Computed values

Within SevenNet-l3i5 (machine-learned potential), Ca₂ZrTiO₆ in P4/mmm, tetragonal is found to have a mean atomic volume of 13.2 Å3/atom. ScIn₂GaO₆ in R3, rhombohedral was studied in DFT-PBE, where its lattice parameter along the a axis equals 5.386 Å, its unit-cell edge length c equals 14.43 Å, its mass per unit volume equals 6.053 g/cm^3, its mean NN distance equals 2.051 Å, its shortest Sc–neighbor distance in the first coordination shell equals 2.070 Å and its longest Sc bond length in the first coordination shell equals 2.202 Å. Within PET-OMAD-S+D3(BJ) (machine-learned potential), ZnSn3O4 in P4mm (at 3 GPa) is found to have a mean atomic volume of 14.7 Å3/atom. Within DFT (r2SCAN), TiSiO₄ in F4̄3m, cubic (remark: doubtful) is found to have a reciprocal of the direction-averaged inverse hole effective mass of 1.660 mₑ. In₂AlN₃ in P3̄m1, trigonal (8 GPa) was studied in DFT (LDA), where its calculated direct gap Eg,dir equals 1.578 eV. Within SevenNet-0 (machine-learned potential), Sr₂IrSnO₆ in P4/mmm, tetragonal is found to have an elastic stiffness constant C44 of 51.57 GPa. AuCu3-type YSn3 in Pm-3m was studied in optB88-vdW, where its lowest ω_opt(Γ) (< 0 if imaginary) equals 66.26 cm⁻¹. Within rev-vdW-DF2, MoReSe₄ in Cm, monoclinic (-2.4% uniaxial strain parallel to [100]) is found to have a longest Re bond length in the first coordination shell of 2.546 Å and a mean transverse normal strain of 0.361 %. Within DFT-PBEsol, AgAl5 in Pmmn (at 1.5 GPa) is found to have a mean atomic volume of 16.2 Å3/atom. Within DFT (r2SCAN), vacancy-ordered double perovskite Cs2MoCl6 in Fm-3m is found to have a density of states N(E) averaged over approximately EF ± 0.2 eV of 0.737 states/eV per atom, a DOS spin polarization near EF of 100 % and a maximum local spin moment of 1.412 μB. m-ZrO₂ (+2.25% biaxial strain in (001), no Poisson relaxation) was studied in AM05, where its calculated direct gap Eg,dir equals 3.633 eV. Measurements on unstrained ZrO2 (monoclinic, P21/c) find a smallest direct gap of 5.3 eV (electron energy loss spectroscopy). Within PBE+U, CaScMnO4 in P212121 is found to have a lattice parameter along the a axis of 5.645 Å, a unit-cell parameter b of 6.692 Å and a unit-cell edge length c of 10.09 Å. Pt₃Ni₅Si₈ in Cm, monoclinic was studied in DFT (r2SCAN), where its density of states N(E) averaged over approximately EF ± 0.4 eV equals 0.288 states/eV per atom. Within LAK, beta-MoB in Cmcm, orthorhombic is found to have a density of states N(E) averaged over approximately EF ± 0.2 eV of 0.413 states/eV per atom and a mean Fermi velocity ⟨vF⟩ of 6.190 10⁵ m/s. Within MACE-MPA-0 (machine-learned potential), LiCo₆N₄ in P6̄m2, hexagonal (remark: doubtful: it relaxed to a cell whose proportions differ from the given one's by over 8%) is found to have a mean atomic volume of 8.4 Å3/atom. Within DFT-PBE, InGaPSb in Pmm2, orthorhombic ((100) biaxial strain, ε = -1.2%) is found to have a strain-induced change in total energy of 2.939 meV/atom and an average of the two in-plane principal stresses (tension taken as positive) of -1.374 GPa.